Simulation summary

compound & space group & case & method & calculated bandgap energy [eV] & experimental value \\
\hline
ZrS$_2$ (zirconium disulphide) & P4$_2$/nmc & - & PBE+D3(BJ) & 0.8 & ZrS2 (phase not stated): band gap = 1.68 eV (indirect) \\
NbWS3Se & P3m1 & +1% uniaxial strain along [11-20] & PBE+D3(BJ) & 0.0 & - \\
Mo$_2$SSe$_3$ & - & sheet, +2% uniaxial strain in its plane, at right angles to a shortest lattice vector, other dimensions held & HSEsol & 2.0 & - \\
ZnSiO3 & R32 & - & HSE06@PBE & 5.3 & - \\
MgTiS$_3$ & P4mm & - & LDA+U & 1.3 & - \\
Ca$_2$P & R$\bar{3}$m & -1.5% biaxial strain in the (0001) plane & LDA & 0.0 & - \\
Al$_4$PAs$_3$ & P$\bar{4}$3m & - & GW (G₀W₀@PBE) & 1.9 & - \\
rock salt rubidium fluoride & Fm$\bar{3}$m & - & r²SCAN+SOC & 6.1 & band gap = 10.3 eV \\
Mg$_2$SSe & R3m & - & HSE06 & 3.7 & - \\
NbSe$_2$ (niobium(IV) selenide) & - & sheet, -0.75% biaxial strain in its plane & GFN1-xTB (tight binding) & 0.0 & - \\
tetragonal bismuthyl chloride & P4/nmm & +3% uniaxial strain along [110] & PBE+D3(BJ) & 2.6 & unstrained BiOCl (P4/nmm): band gap = 3.46 eV (298 K, indirect, optical absorption) \\
MgZnTe$_2$ & P3m1 & +4.5% biaxial strain in the (11-20) plane, other dimensions held & RPBE & 0.9 & - \\
W$_3$MoTe$_8$ & P$\bar{6}$m2 & +3% biaxial strain in the (0001) plane, other dimensions held & rev-vdW-DF2 & 0.5 & - \\
hcp Y & P63/mmc & at 2 GPa & PBE & 0.0 & Y (α, P63/mmc) at ambient pressure: band gap = 0 eV (a metal, no gap) \\
3R-WS2 & R3m & - & HSE06 & 1.6 & optical gap = 2.07 eV (3R) \\
Ba$_2$SrTi$_3$O$_9$ & Pm & -2.4% biaxial strain in the (001) plane & B3LYP & 3.7 & - \\